DFT-PBEsol run on rhombohedral Na1 Se2 Tb1 (R-3m, #166), (11-20) plane strained biaxially by -3% finished: maximum atom-resolved spin moment = 5.759 μB, E(ε) − E(0) = 12.66 meV/atom, ⟨σ_∥⟩ (tension positive) = -2.758 GPa
MACE-MPA-0+D3(BJ) (machine-learned potential) run on trigonal As2 Bi4 Se3 (P-3m1, #164), ε_[1-100] = +1.5%, uniaxial finished: E(ε) − E(0) = 0.742 meV/atom, axial stress under uniaxial loading (tensile positive) = 0.592 GPa
DFT (r2SCAN) run on Pb3Ti2SnO9 (Cm), -1.5% uniaxial strain along [001] finished: average volume per atom = 12.9 Å³/atom
revPBE0 run on monoclinic Li1 Mg1 Na1 Se4 Zr1 (P2/m, #10) finished: calculated E_gap = 2.08 eV
optPBE-vdW run on monoclinic Co3 Ni1 Ru2 (Pm, #6) finished: calculated E_gap = 0.00 eV
rVV10 run on orthorhombic Br2 C1 Se4 (Pna2_1, #33), +1.5% uniaxial deformation along [010], cell otherwise fixed (remark: doubtful: it relaxed to a cell whose proportions differ from the given one's by over 8%) finished: electron effective mass m* = 0.46 m_0
hybrid DFT (HSE06) run on tetragonal Au2 Ce1 Ga2 (I4/mmm, #139) finished: mean density of states in a window of roughly ±0.2 eV centred on E_F = 0.388 states/eV per atom, spin polarization ratio near the Fermi energy = -1.17 %, maximum atom-resolved spin moment = 0.976 μB
PET-OMAD-S (machine-learned potential) run on trigonal Al4 As5 In2 Sb1 (P3m1, #156) finished: minimum optical phonon frequency ω_min at the Γ point (imaginary modes negative) = 29.87 cm-1
hybrid DFT (HSE06) run on cubic Cr6 Ga1 P1 (Pm-3, #200) finished: minimum optical phonon frequency ω_min at the Γ point (imaginary modes negative) = 183.6 cm-1
DFT-PBEsol run on Cu2CdTiTe4 (I-42m) finished: E_f = -0.24 eV atom⁻¹
DFT (r2SCAN) run on orthorhombic Fe5 Zn1 (Cmmm, #65) finished: net spin moment = 2.16 μB per atom
BEEF-vdW run on B11 TiAu, (001) plane strained biaxially by -2% (remark: doubtful) finished: E(ε) − E(0) = 5.774 meV/atom
DFT-PBEsol run on monoclinic Cu2 Pb1 S2 Se1 (Cc, #9) finished: θ_D^el = 207.8 K
PET-OMat-S (machine-learned potential) run on monoclinic As1 Cu3 S4 (Pm, #6) finished: average volume per atom = 18.9 Å³/atom; vs experiment: As1 Cu3 S4 (Pmn21): volume 18.27 Å³/atom (diffraction)
PET-OMat-S (machine-learned potential) run on hexagonal Ta2 Ti1 (P6_3/mmc, #194) finished: E_f = 0.24 eV atom⁻¹
DFT-PBEsol run on LaNi4Si (Cmmm), on the lattice of LaNi4Co finished: mean density of states in a window of roughly ±0.2 eV centred on E_F = 0.642 states/eV per atom
PET-OMat-S (machine-learned potential) run on monoclinic Ag2 Sm1 Zn1 (C2/c, #15) finished: E_f = -0.29 eV atom⁻¹
DFT (r2SCAN) run on trigonal Cd2 Hg2 S1 Te3 (P3m1, #156) finished: C44 = 10.96 GPa, Poisson's ratio (Voigt–Reuss–Hill average) = 0.366, polycrystalline longitudinal elastic wave velocity v_l = 2.999 km/s, speed of sound (shear waves, polycrystal) = 1.377 km/s, θ_D^el = 144.1 K
hybrid DFT (HSE06) run on rhombohedral Al2 N1 P1 (R3m, #160), at a pressure of 8 GPa finished: calculated E_gap = 0.34 eV
DFT-PBEsol run on rhombohedral Al1 As4 In6 P3 (R3m, #160), at a pressure of 1 GPa finished: average volume per atom = 20.7 Å³/atom
LAK run on Li2MgI4 (Cmmm) (remark: doubtful) finished: directionally averaged hole effective mass (harmonic mean) = 0.807 m_0
DFT-PBEsol run on triclinic Ca1 La3 Pt2 Si2 (P1, #1) finished: E_f = -0.87 eV atom⁻¹
SevenNet-0 (machine-learned potential) run on tetragonal As2 Cu1 Mn1 Y1 (I-4m2, #119) (remark: not the ground state) finished: minimum optical phonon frequency ω_min at the Γ point (imaginary modes negative) = 30.26 cm-1
DFT (LDA) run on hexagonal diamond Si (P63/mmc), -3.6% biaxial strain in the (11-20) plane, other dimensions held finished: E(ε) − E(0) = 40.87 meV/atom, ⟨σ_∥⟩ (tension positive) = -9.883 GPa